Calculated properties

ScVO4 [Cmcm] was studied in MACE-MPA-0 (machine-learned potential), where its volume equals 14 Å³/atom. In the lab, ScVO4 (I41/amd) shows a volume of 11.79 Å³/atom (296 K, diffraction).
ordered PdSe0.25S0.75 [P-1] was studied in PET-MAD-S 1.6 (machine-learned potential), where its volume equals 18 Å³/atom.
Within PET-OMat-S+D3(BJ) (machine-learned potential), Bi2SSb2Te5 [P2/m] is found to have a volume of 31 Å³/atom.
Within rVV10, GeSeTe3Zr [Cmc21] is found to have a volume of 30 Å³/atom.
Sc4Ir3RhPt4Zn4 [P-43m] was studied in PET-OMat-S (machine-learned potential), where its volume equals 16 Å³/atom.
Within HSE06, CdS4SeZn4 [I-4m2] is found to have a volume of 22 Å³/atom.
Within HSE12, delta-Al3Ni2 is found to have a volume of 13 Å³/atom.
Ge3PdSc3 [C2/m] was studied in r2SCAN, where its volume equals 18 Å³/atom.
CoIr12Ru2 [I4/m] was studied in PET-OMat-S (machine-learned potential), where its volume equals 14 Å³/atom.
Within HISS, InMn [P4/mmm] (remark: doubtful) is found to have a volume of 21 Å³/atom.
Within r2SCAN, AgZnZr4 [P4/mmm] is found to have a volume of 21 Å³/atom.
Within PET-OMat-S (machine-learned potential), S6Sc5 [C2/m] is found to have a volume of 19 Å³/atom.